When YSi$_2$ (yttrium silicide) (P6/mmm, hexagonal) (+3.6% shear, axes [0001] and [1$\bar{1}$00]) is calculated with vdW-DF-cx, the lowest q = 0 optical phonon frequency ν$_{opt}$ (minus sign if imaginary) is 126.2 1/cm.
We ran PET-OMat-S (machine-learned potential) on LiFeF6 (R-3) (+5.4% shear strain between [0001] and [11-20]) and found that its lowest q = 0 optical phonon frequency ν$_{opt}$ (minus sign if imaginary) is 84.28 1/cm.
When BaCaHf$_2$O$_6$ (barium calcium hafnium oxide) (Imm2, orthorhombic) (lattice fixed to that of SrCaHf$_2$O$_6$) is calculated with r²SCAN, the lowest q = 0 optical phonon frequency ν$_{opt}$ (minus sign if imaginary) is -68.80 1/cm, the mean electronic dielectric constant ε$_∞$ is 4.241 and the static refractive index n(0) averaged over directions is 2.059.
We ran GGA-PBEsol on the Zr-Sc-Ru-Au compound Zr$_3$Sc$_3$Ru$_2$Au$_4$ (I4/mmm, tetragonal) and found that its lowest q = 0 optical phonon frequency ν$_{opt}$ (minus sign if imaginary) is 46.62 1/cm.
When the Ca-Zn-Ga compound Ca$_3$Zn$_2$Ga (P4/mmm, tetragonal) (-0.5% (100) biaxial strain) is calculated with GGA-PBEsol, the lowest q = 0 optical phonon frequency ν$_{opt}$ (minus sign if imaginary) is 86.37 1/cm.
We ran r²SCAN on MgIn2SnO6 (R3) (+0.5% uniaxial strain along [1-100]) and found that its lowest q = 0 optical phonon frequency ν$_{opt}$ (minus sign if imaginary) is 138.9 1/cm, its mean electronic dielectric constant ε$_∞$ is 4.023 and its static refractive index n(0) averaged over directions is 2.006.
When Zr$_3$NiO (zirconium nickel oxide) (Cmcm, orthorhombic) (+1.5% (010) biaxial strain) is calculated with GGA-PBEsol, the lowest q = 0 optical phonon frequency ν$_{opt}$ (minus sign if imaginary) is 90.09 1/cm.
When cubic diamond (C) (+2.4% (110) biaxial strain) is calculated with GGA-PBEsol, the lowest q = 0 optical phonon frequency ν$_{opt}$ (minus sign if imaginary) is 1220 1/cm, the average κ$_L$ at 300 K is 1869 W/(m K) and the average lattice thermal conductivity of the isotopically pure crystal at 300 K is 2616 W/(m K). In experiments on unstrained C (Fd-3m), the thermal conductivity is 2200 W/(m K) (300 K).
When the Li-Mg-Zn-Bi compound Li$_2$MgZnBi$_2$ (P$\bar{4}$m2, tetragonal) is calculated with BLYP, the lowest q = 0 optical phonon frequency ν$_{opt}$ (minus sign if imaginary) is 34.61 1/cm.
We ran PET-OMAD-S (machine-learned potential) on the La-Ag-Mg-Cd compound LaAgMgCd$_4$ (P4/mmm, tetragonal) and found that its lowest q = 0 optical phonon frequency ν$_{opt}$ (minus sign if imaginary) is 27.48 1/cm.
We ran GAM on NaScH$_4$ (sodium scandium hydride) (Cmcm, orthorhombic) and found that its lowest q = 0 optical phonon frequency ν$_{opt}$ (minus sign if imaginary) is -68.38 1/cm, its mean electronic dielectric constant ε$_∞$ is 3.905 and its static refractive index n(0) averaged over directions is 1.976.
When PtS (platinum sulfide) (P4$_2$/mmc, tetragonal) (-2.4% (110) biaxial strain) is calculated with optB86b-vdW, the lowest q = 0 optical phonon frequency ν$_{opt}$ (minus sign if imaginary) is 102.8 1/cm.